DFT results

## Ag5Al4 (I4/mmm), neutral C interstitial, 27-atom cell
HSE06 hybrid DFT results
electronic density of states near the Fermi level (within about 0.4 eV): 0.280 states/eV per atom

## Pt-Pd-Au compound PtPd3Au2 (P4/mmm), neutral V_{Au}, 24-atom cell
DFT (PBEsol) results
electronic density of states near the Fermi level (within about 0.4 eV): 1.201 states/eV per atom

## hafnium cobalt silicide (HfCoSi2) (Cmcm), (001) face, 13.6 Å film
r2SCAN meta-GGA results
specific surface energy: 1.67 J m-2

## ScGaAlN3 (P63mc), O substituting for N (next to 3 Al and 1 Sc), 1 in 18
r²SCAN+D3(BJ) results
remark: doubtful: the moment doesn't fit the electron count, so bands are partly filled on this k-mesh
net μ_spin per cell: 0.789 μB
largest local spin magnetic moment μ_spin: 0.108 μB

## Sn3TiSSe7 (Pm), Te_{Se} (site 3 of 7), 1 in 14
HSEsol results
calculated highest occupied to lowest unoccupied eigenvalue gap: 0.000 eV

## La6GeAs3S2 (P-1)
r2SCAN meta-GGA results
electronic density of states near the Fermi level (within about 0.4 eV): 0.257 states/eV per atom

## V-Co-Pd compound V12CoPd3 (Fm-3)
MACE-MPA-0 (machine-learned potential) results
vt (polycrystal): 2.935 km s⁻¹
Debye temperature from elastic constants: 411.6 K

## Mg2Pd4Pt2B (I4/mmm)
r2SCAN meta-GGA results
electronic density of states near the Fermi level (within about 0.4 eV): 0.468 states/eV per atom
ΔH_mix relative to Mg2Pt6B (Fm-3m) and Mg2Pd6B (Fm-3m): -17.75 meV atom⁻¹

## beryllium cadmium selenide (BeCd3Se4) (P-43m)
DFT (PBEsol) results
bulk modulus: 58 GPa

## YPd3Au4 (Immm), (100) surface, 7.9 Å film
HSE06 hybrid DFT results
electron work function: 4.40 eV

## rubidium sodium mercury fluoride (RbNaHgF6) (P312), neutral Rb_{i}, 27-atom cell
MS1 results
remark: doubtful: the average over energy may be far from the value at the Fermi level itself, and can even change the other way
electronic density of states near the Fermi level (within about 0.4 eV): 0.585 states/eV per atom

## tantalum niobium nitride (Ta5NbN3) (R3), Sb_{Ta} (site 3 of 3), 1 in 20
r2SCAN meta-GGA results
cell parameter a: 5.312 Å
c-axis lattice parameter: 15.03 Å
average distance from the impurity site to the 3 nearest atoms: 2.756 Å
volume change per atom: 1.593 %

## W-Rh compound WRh (P4/mmm)
PET-OMAD-S (machine-learned potential) results
C44: 170.4 GPa
Poisson's ratio (Voigt–Reuss–Hill average): 0.280
vL (polycrystal): 5.291 km s⁻¹
vt (polycrystal): 2.923 km s⁻¹
Debye temperature from elastic constants: 398.2 K

## Sr2SiO4 (Fddd)
AM05 results
formation energy per atom: -3.03 eV/atom
observed: Sr2SiO4 (phase not stated): formation enthalpy = -2304.5 kJ/mol (298 K)

## La2Ni3Si2 (C2/m)
r²SCAN+rVV10 results
mean atomic volume: 17.6 Å3/atom
observed: La2Ni3Si2 (P21/c): volume = 18.65 Å³/atom (293 K, diffraction)

## Ti-Ta-Mo compound TiTa2Mo6 (P-31m), Ag_{Mo}, 1 in 18
r²SCAN+rVV10 results
substitutional energy: 2.29 eV